TiNb$_3$O$_8$ (space group Immm), at 16 GPa; r2SCAN meta-GGA; volume 11 Å³/atom
Mg$_2$GeSiN$_4$ (space group Pc), at 10 GPa; SevenNet-0 (machine-learned potential); volume 11 Å³/atom
Li$_2$FeS$_3$ (space group C2/m); PBE+U; density of states within about 0.4 eV of the Fermi level 0.295 states/eV per atom; spin polarisation near the Fermi level 93.47 %; largest spin moment on one atom 3.554 μB
TiNbGe2Si2 (space group C2), -1.6% biaxial strain in the (100) plane; DFT (PBE); volume 15 Å³/atom
AgZn$_2$GaO$_4$ (space group P2/m); MACE-MPA-0 (machine-learned potential); shear modulus (Hill average) 33.43 GPa; Young's modulus (Hill average) 92.73 GPa
NaMgSb (space group P4/nmm), -1.2% biaxial strain in the (001) plane; PBE0@PBE; computed smallest direct gap 2.361 eV
Ge$_2$SiN$_4$ (space group P2$_1$/m); DFT (PBE); computed band gap 3.2 eV
Zr2Ni (space group I4/mcm); PET-MAD-S 1.6 (machine-learned potential); volume 19 Å³/atom [expt.: volume = 18.47 Å³/atom (diffraction)]